Computed values

a learned potential, on a structure that the potential relaxed and DFT didn't predicts that Y₃AuO₆ (space group C2/m, monoclinic) has a volume by a learned potential, on a structure that it relaxed and DFT didn't of 14.13 Å³ per atom, a formation energy by a learned potential, on a structure that it relaxed and DFT didn't of -3.068 eV per atom and an energy above rivals by a learned potential, on a structure that it relaxed and DFT didn't of 17 meV per atom.

a learned potential, on a structure that the potential relaxed and DFT didn't predicts that Ni₃W₇O₂₀ (space group Cmmm, orthorhombic) has a volume by a learned potential, on a structure that it relaxed and DFT didn't of 10.65 Å³ per atom, a formation energy by a learned potential, on a structure that it relaxed and DFT didn't of -1.954 eV per atom and an energy above rivals by a learned potential, on a structure that it relaxed and DFT didn't of 50 meV per atom.

a learned potential, on a structure that the potential relaxed and DFT didn't predicts that zirconium mononitride (space group Fm3̄m, cubic) has a volume by a learned potential, on a structure that it relaxed and DFT didn't of 11.84 Å³ per atom, a formation energy by a learned potential, on a structure that it relaxed and DFT didn't of -1.910 eV per atom and an energy above rivals by a learned potential, on a structure that it relaxed and DFT didn't of -101 meV per atom. Measurements on ZrN (Fm-3m) find a volume of 11.99 Å³/atom (diffraction) and a formation enthalpy of -365.3 kJ/mol (fcc metal lattice, 298 K).

a learned potential, on a structure that the potential relaxed and DFT didn't gives In₂Nb₃O₆ (space group P6̄2m, hexagonal) a volume by a learned potential, on a structure that it relaxed and DFT didn't of 13.83 Å³ per atom, a formation energy by a learned potential, on a structure that it relaxed and DFT didn't of -2.102 eV per atom and an energy above rivals by a learned potential, on a structure that it relaxed and DFT didn't of 163 meV per atom.

a learned potential, on a structure that the potential relaxed and DFT didn't predicts that NiBe₃ (space group Pm3̄m, cubic) has a volume by a learned potential, on a structure that it relaxed and DFT didn't of 8.40 Å³ per atom, a formation energy by a learned potential, on a structure that it relaxed and DFT didn't of -0.245 eV per atom and an energy above rivals by a learned potential, on a structure that it relaxed and DFT didn't of 44 meV per atom.

a learned potential, on a structure that the potential relaxed and DFT didn't predicts that Ti₄TaW₃Tl₂ (space group P4mm, tetragonal) has a volume by a learned potential, on a structure that it relaxed and DFT didn't of 18.07 Å³ per atom, a formation energy by a learned potential, on a structure that it relaxed and DFT didn't of 0.088 eV per atom and an energy above rivals by a learned potential, on a structure that it relaxed and DFT didn't of 183 meV per atom.

a learned potential, on a structure that the potential relaxed and DFT didn't gives Nb4ON4 (space group I4/m) a volume by a learned potential, on a structure that it relaxed and DFT didn't of 10.98 Å³ per atom, a formation energy by a learned potential, on a structure that it relaxed and DFT didn't of -1.366 eV per atom and an energy above rivals by a learned potential, on a structure that it relaxed and DFT didn't of 112 meV per atom.

a learned potential, on a structure that the potential relaxed and DFT didn't gives MnFe₃Si₄ (space group Im3̄m, cubic) a volume by a learned potential, on a structure that it relaxed and DFT didn't of 10.41 Å³ per atom, a formation energy by a learned potential, on a structure that it relaxed and DFT didn't of -0.343 eV per atom and an energy above rivals by a learned potential, on a structure that it relaxed and DFT didn't of 41 meV per atom.

a learned potential, on a structure that the potential relaxed and DFT didn't predicts that Cu₂₃HgAs₇TeS₃₂ (space group P4̄2m, tetragonal) has a volume by a learned potential, on a structure that it relaxed and DFT didn't of 18.49 Å³ per atom, a formation energy by a learned potential, on a structure that it relaxed and DFT didn't of -0.253 eV per atom and an energy above rivals by a learned potential, on a structure that it relaxed and DFT didn't of 32 meV per atom.

a learned potential, on a structure that the potential relaxed and DFT didn't predicts that MoSi₇Se₈S₇Cl (space group P1, triclinic) has a volume by a learned potential, on a structure that it relaxed and DFT didn't of 23.19 Å³ per atom, a formation energy by a learned potential, on a structure that it relaxed and DFT didn't of -0.562 eV per atom and an energy above rivals by a learned potential, on a structure that it relaxed and DFT didn't of 153 meV per atom.

a learned potential, on a structure that the potential relaxed and DFT didn't gives Sc4N2SBr (space group P-6m2) a volume by a learned potential, on a structure that it relaxed and DFT didn't of 14.81 Å³ per atom, a formation energy by a learned potential, on a structure that it relaxed and DFT didn't of -1.824 eV per atom and an energy above rivals by a learned potential, on a structure that it relaxed and DFT didn't of 115 meV per atom.

a learned potential, on a structure that the potential relaxed and DFT didn't gives Ni21B20 (space group C2/m) a volume by a learned potential, on a structure that it relaxed and DFT didn't of 8.21 Å³ per atom, a formation energy by a learned potential, on a structure that it relaxed and DFT didn't of -0.173 eV per atom and an energy above rivals by a learned potential, on a structure that it relaxed and DFT didn't of 73 meV per atom.

a learned potential, on a structure that the potential relaxed and DFT didn't predicts that Ta₄W₄SbS (space group P4mm, tetragonal) has a volume by a learned potential, on a structure that it relaxed and DFT didn't of 17.12 Å³ per atom, a formation energy by a learned potential, on a structure that it relaxed and DFT didn't of -0.250 eV per atom and an energy above rivals by a learned potential, on a structure that it relaxed and DFT didn't of 83 meV per atom.

a learned potential, on a structure that the potential relaxed and DFT didn't gives CoZn₂ (space group Fd3̄m, cubic) a volume by a learned potential, on a structure that it relaxed and DFT didn't of 13.21 Å³ per atom, a formation energy by a learned potential, on a structure that it relaxed and DFT didn't of 0.004 eV per atom and an energy above rivals by a learned potential, on a structure that it relaxed and DFT didn't of 104 meV per atom.

a learned potential, on a structure that the potential relaxed and DFT didn't gives Ir2InGa (space group P4/mmm) a volume by a learned potential, on a structure that it relaxed and DFT didn't of 15.09 Å³ per atom, a formation energy by a learned potential, on a structure that it relaxed and DFT didn't of -0.322 eV per atom and an energy above rivals by a learned potential, on a structure that it relaxed and DFT didn't of 14 meV per atom.

a learned potential, on a structure that the potential relaxed and DFT didn't predicts that KAg₄BiF₈ (space group I4̄, tetragonal) has a volume by a learned potential, on a structure that it relaxed and DFT didn't of 14.22 Å³ per atom, a formation energy by a learned potential, on a structure that it relaxed and DFT didn't of -1.689 eV per atom and an energy above rivals by a learned potential, on a structure that it relaxed and DFT didn't of 25 meV per atom.

a learned potential, on a structure that the potential relaxed and DFT didn't gives AlTa₄N₅ (space group P6₃/mmc, hexagonal) a volume by a learned potential, on a structure that it relaxed and DFT didn't of 10.15 Å³ per atom, a formation energy by a learned potential, on a structure that it relaxed and DFT didn't of -1.305 eV per atom and an energy above rivals by a learned potential, on a structure that it relaxed and DFT didn't of 43 meV per atom.

a learned potential, on a structure that the potential relaxed and DFT didn't predicts that LiMgZnInS₄ (space group P2₁/m, monoclinic) has a volume by a learned potential, on a structure that it relaxed and DFT didn't of 19.18 Å³ per atom, a formation energy by a learned potential, on a structure that it relaxed and DFT didn't of -1.187 eV per atom and an energy above rivals by a learned potential, on a structure that it relaxed and DFT didn't of 77 meV per atom.

a learned potential, on a structure that the potential relaxed and DFT didn't predicts that Ti₂W₇N₁₀ (space group P4/mmm, tetragonal) has a volume by a learned potential, on a structure that it relaxed and DFT didn't of 10.93 Å³ per atom, a formation energy by a learned potential, on a structure that it relaxed and DFT didn't of -0.591 eV per atom and an energy above rivals by a learned potential, on a structure that it relaxed and DFT didn't of 71 meV per atom.

a learned potential, on a structure that the potential relaxed and DFT didn't predicts that Ga₂GeAs₂ (space group R3m, rhombohedral) has a volume by a learned potential, on a structure that it relaxed and DFT didn't of 22.58 Å³ per atom, a formation energy by a learned potential, on a structure that it relaxed and DFT didn't of -0.349 eV per atom and an energy above rivals by a learned potential, on a structure that it relaxed and DFT didn't of 20 meV per atom.

a learned potential, on a structure that the potential relaxed and DFT didn't predicts that TaNi5Te2 (space group I4/mmm) has a volume by a learned potential, on a structure that it relaxed and DFT didn't of 16.32 Å³ per atom, a formation energy by a learned potential, on a structure that it relaxed and DFT didn't of -0.290 eV per atom and an energy above rivals by a learned potential, on a structure that it relaxed and DFT didn't of 16 meV per atom.

a learned potential, on a structure that the potential relaxed and DFT didn't predicts that Ti₆Pd₇Al₁₆ (space group F4̄3m, cubic) has a volume by a learned potential, on a structure that it relaxed and DFT didn't of 15.69 Å³ per atom, a formation energy by a learned potential, on a structure that it relaxed and DFT didn't of -0.521 eV per atom and an energy above rivals by a learned potential, on a structure that it relaxed and DFT didn't of 161 meV per atom.

a learned potential, on a structure that the potential relaxed and DFT didn't predicts that Ta₁₂Nb₄GeS₃ (space group P4mm, tetragonal) has a volume by a learned potential, on a structure that it relaxed and DFT didn't of 17.36 Å³ per atom, a formation energy by a learned potential, on a structure that it relaxed and DFT didn't of -0.362 eV per atom and an energy above rivals by a learned potential, on a structure that it relaxed and DFT didn't of 74 meV per atom.

a learned potential, on a structure that the potential relaxed and DFT didn't gives CsV₇Mo₂Sn₇Sb₄ (space group Cmmm, orthorhombic) a volume by a learned potential, on a structure that it relaxed and DFT didn't of 22.81 Å³ per atom, a formation energy by a learned potential, on a structure that it relaxed and DFT didn't of -0.196 eV per atom and an energy above rivals by a learned potential, on a structure that it relaxed and DFT didn't of 35 meV per atom.

a learned potential, on a structure that the potential relaxed and DFT didn't gives SrCd₁₅Zn₁₆OTe₃₁ (space group Cm, monoclinic) a volume by a learned potential, on a structure that it relaxed and DFT didn't of 30.47 Å³ per atom, a formation energy by a learned potential, on a structure that it relaxed and DFT didn't of -0.601 eV per atom and an energy above rivals by a learned potential, on a structure that it relaxed and DFT didn't of 40 meV per atom.

a learned potential, on a structure that the potential relaxed and DFT didn't predicts that Ca₃Y₄O₉ (space group C2/m, monoclinic) has a volume by a learned potential, on a structure that it relaxed and DFT didn't of 15.12 Å³ per atom, a formation energy by a learned potential, on a structure that it relaxed and DFT didn't of -3.596 eV per atom and an energy above rivals by a learned potential, on a structure that it relaxed and DFT didn't of 135 meV per atom.

a learned potential, on a structure that the potential relaxed and DFT didn't predicts that Mg₄Ta₅C₈ (space group Immm, orthorhombic) has a volume by a learned potential, on a structure that it relaxed and DFT didn't of 11.92 Å³ per atom, a formation energy by a learned potential, on a structure that it relaxed and DFT didn't of -0.258 eV per atom and an energy above rivals by a learned potential, on a structure that it relaxed and DFT didn't of 176 meV per atom.

a learned potential, on a structure that the potential relaxed and DFT didn't gives Ca2Sc2Hf4C6Bi (space group P2/m) a volume by a learned potential, on a structure that it relaxed and DFT didn't of 16.54 Å³ per atom, a formation energy by a learned potential, on a structure that it relaxed and DFT didn't of -0.724 eV per atom and an energy above rivals by a learned potential, on a structure that it relaxed and DFT didn't of 202 meV per atom.

a learned potential, on a structure that the potential relaxed and DFT didn't gives SrV₂F₁₂ (space group C2/c, monoclinic) a volume by a learned potential, on a structure that it relaxed and DFT didn't of 13.21 Å³ per atom, a formation energy by a learned potential, on a structure that it relaxed and DFT didn't of -2.963 eV per atom and an energy above rivals by a learned potential, on a structure that it relaxed and DFT didn't of 11 meV per atom.

a learned potential, on a structure that the potential relaxed and DFT didn't gives NiZr₁₄P₆Te₁₄ (space group P3̄c1, trigonal) a volume by a learned potential, on a structure that it relaxed and DFT didn't of 25.25 Å³ per atom, a formation energy by a learned potential, on a structure that it relaxed and DFT didn't of -1.143 eV per atom and an energy above rivals by a learned potential, on a structure that it relaxed and DFT didn't of 79 meV per atom.

a learned potential, on a structure that the potential relaxed and DFT didn't gives CsHf₃TiN₅ (space group R3m, rhombohedral) a volume by a learned potential, on a structure that it relaxed and DFT didn't of 13.19 Å³ per atom, a formation energy by a learned potential, on a structure that it relaxed and DFT didn't of -1.534 eV per atom and an energy above rivals by a learned potential, on a structure that it relaxed and DFT didn't of 77 meV per atom.

a learned potential, on a structure that the potential relaxed and DFT didn't gives GeNb3S3 (space group P63/m) a volume by a learned potential, on a structure that it relaxed and DFT didn't of 19.91 Å³ per atom, a formation energy by a learned potential, on a structure that it relaxed and DFT didn't of -0.956 eV per atom and an energy above rivals by a learned potential, on a structure that it relaxed and DFT didn't of 120 meV per atom.